GGA-PBEsol run on GaInN2 in P4/mmm, on the lattice of ScInN2 finished: density of states at the Fermi level = 0.181 states/eV per atom, mean Fermi velocity = 2.786 10⁵ m/s, shear modulus (Hill average) = 88.37 GPa, Young's modulus (Hill average) = 218.9 GPa, elastic constant C11 = 298.0 GPa, elastic constant C12 = 25.70 GPa
EAM (force field) run on Co₅Pd in R32, No. 155, -1% uniaxial strain along [1-100] finished: volume = 11.8 Å³/atom
GGA-PBEsol run on vacancy-ordered double perovskite Cs₂PdI₆ finished: lattice constant a = 11.17 Å, density = 5.399 g/cm³, mean distance to the nearest neighbour = 2.968 Å, shortest distance from Pd to its first shell of neighbours = 2.687 Å, longest distance from Pd to its first shell of neighbours = 2.687 Å; vs expt.: a = 11.332 Å (single crystal, single-crystal X-ray diffraction)
PBE+D3(BJ) run on Nb₃VSe₄Te₄ in P3m1, No. 156 finished: lattice constant a = 3.495 Å, lattice constant c = 25.26 Å, density = 7.182 g/cm³, mean distance to the nearest neighbour = 2.659 Å, shortest distance from Nb to its first shell of neighbours = 2.600 Å, longest distance from Nb to its first shell of neighbours = 2.771 Å
r2SCAN+D4 run on GaP in R-3m, No. 166 finished: static dielectric constant = 12.0; vs expt.: GaP (zincblende, F-43m): static permittivity = 11.1 (300 K)
GW (G₀W₀@PBE) run on zincblende AlSb, -2.4% uniaxial strain along [110], other dimensions held finished: calculated band gap = 1.52 eV; vs expt.: unstrained AlSb (zincblende, F-43m): band gap = 1.6 eV (0 K)
mBJ run on Li2TaVO6 in R3 finished: calculated band gap = 3.15 eV
GGA-PBE run on NaSbSe₂ in P2/c, No. 13 finished: volume = 28.1 Å³/atom